Formula; Space group; System; Theory; Remark; Maximum zone-center phonon frequency (no LO-TO splitting) [cm⁻¹]; lab value
LiFeF6; R-3; +5.4% shear strain between [0001] and [11-20]; r2SCAN; without LO-TO splitting; 680; -
GaVO4; Cmcm, no. 63; -; r²SCAN+D3(BJ); without LO-TO splitting; 965; -
La2MgZnN; P4/mmm, no. 123; at 3 GPa; HSE06; without LO-TO splitting; 560; -
Nb2TaVC4; R-3m; -; MACE-MPA-0 (machine-learned potential); without LO-TO splitting; 684; -
Al2BAs3; I-4m2, no. 119; (001) plane strained biaxially by +0.75%; r2SCAN; without LO-TO splitting; 585; -
Nb2Co; I4/mcm, no. 140; (110) plane strained biaxially by +1.5%; r2SCAN; without LO-TO splitting; 295; -
Nb2W5; R-3m; +0.5% biaxial strain in the (0001) plane; PET-MAD-S 1.6 (machine-learned potential); without LO-TO splitting; 206; -
Ga4AsBi3; P-43m, no. 215; -; HISS; without LO-TO splitting; 227; -
alpha-PbO2; -; -0.5% axial strain in the [100] direction; PBEsol; without LO-TO splitting; 599; unstrained PbO2 (P42/mnm): highest zone-centre phonon 653 cm⁻¹ (Raman)
Zn5SSe3Te; R3m; -; PET-MAD-S 1.6 (machine-learned potential); without LO-TO splitting; 315; -
InAgSe2; P2/m, no. 10; -; PET-OMat-S (machine-learned potential); without LO-TO splitting; 198; InAgSe2 (I-42d): highest zone-centre phonon 219 cm⁻¹ (single crystal, polarised far-infrared reflectivity at room temperature)
Zr2Sn; I4/mcm, no. 140; -; PBEsol; without LO-TO splitting; 258; -
TaZr3Ga2; Fmm2, no. 42; -; PBEsol; without LO-TO splitting; 259; -
T′-La2CuO4; I4/mmm, no. 139; -; PET-OMat-S (machine-learned potential); without LO-TO splitting; 474; La2CuO4 (Cmce): highest zone-centre phonon 684 cm⁻¹ (10 K, infrared reflectance with Kramers-Kronig analysis)
VNi; P4/mmm; -; PET-OMat-S (machine-learned potential); without LO-TO splitting; 276; -
BaAuIn5; P4/mmm, no. 123; -; MACE-MPA-0 (machine-learned potential); without LO-TO splitting; 127; -
GaB4P4Sb; Imm2, no. 44; -; r2SCAN; without LO-TO splitting; 735; -
Zr2InN; P63/mmc; +1.5% uniaxial strain along [0001], other dimensions held; r2SCAN; without LO-TO splitting; 498; -
NaLiMgTe2; I-4m2, no. 119; -; PBEsol; without LO-TO splitting; 333; -
Y2NiZn; Fm-3m, no. 225; -; PBEsol; without LO-TO splitting; 171; -
Ga3AlSb4; Pmm2, no. 25; -; PBEsol; without LO-TO splitting; 318; -
NbNiPt; C2/c, no. 15; (001) plane strained biaxially by +1.5%; r2SCAN; without LO-TO splitting; 272; -
PdNiO2; R-3m, no. 166; -; r2SCAN; without LO-TO splitting; 626; -
Tc2As3P5; P1, no. 1; -; PBEsol; without LO-TO splitting; 473; -
WGe; P2_13, no. 198; -; PBEsol; without LO-TO splitting; 298; -
NbV2C2; R-3m; -; HSE06; without LO-TO splitting; 663; -
Ca6Bi3IBr2; C2/m; -; r2SCAN; without LO-TO splitting; 202; -
SrMgC4; Cmmm, no. 65; -; PBEsol; without LO-TO splitting; 1932; -
Ga2SeTe2; Cc, no. 9; (010) plane strained biaxially by -1%; r2SCAN; without LO-TO splitting; 272; -
Pd3Cu5; Cmmm, no. 65; +2.4% [001] uniaxial strain, lateral dimensions fixed; MEAM (force field); without LO-TO splitting; 193; -
KLiCdTe2; P3m1, no. 156; -; PBEsol; without LO-TO splitting; 294; -
Ca3WO6; P2_1/c, no. 14; (100) in-plane biaxial strain of +2.4%, no out-of-plane cell relaxation; PBEsol; without LO-TO splitting; 768; unstrained Ca3WO6 (P21/c): highest zone-centre phonon 811 cm⁻¹ (powder, Raman)